DFT results

- BaZn2Ge2 (I4/mmm): r2SCAN formation energy -0.45 eV per atom
- trigonal RbTaF₆ (rubidium hexafluorotantalate) (#149): PBE formation energy -3.28 eV per atom
- tetragonal Al2 Cu1 N4 P1 (#121): HSEsol formation energy -1.04 eV per atom
- cubic Ba3 Ge20 In3 (#223): PBEsol formation energy -0.18 eV per atom
- monoclinic Fe₂O₃ (iron sesquioxide) (#12): r2SCAN+U formation energy -1.66 eV per atom; vs observed: Fe2O3 (trigonal, R-3c): formation enthalpy = -824 kJ/mol
- NaVO(PO4) (Cc): r2SCAN formation energy -2.56 eV per atom
- magnetite (ferrosoferric oxide) (#227): r2SCAN formation energy -1.64 eV per atom; vs observed: formation enthalpy = -1118.4 kJ/mol
- monoclinic Al3 Li5 O10 V2 (#12): r2SCAN+U formation energy -2.77 eV per atom
- orthorhombic FeAs₂ (iron diarsenide) (#58): r2SCAN+rVV10 formation energy -0.17 eV per atom; vs observed: formation enthalpy = -86 kJ/mol (powder, high-temperature calorimetry by Stolyarova)
- cubic As1 Br6 Cs2 Hg1 (#225): r2SCAN+rVV10 formation energy -1.12 eV per atom
- La2VTe4 (Pbam): PBE formation energy -1.13 eV per atom
- cubic Br6 S1 Tl2 (#225): r2SCAN+rVV10 formation energy -0.45 eV per atom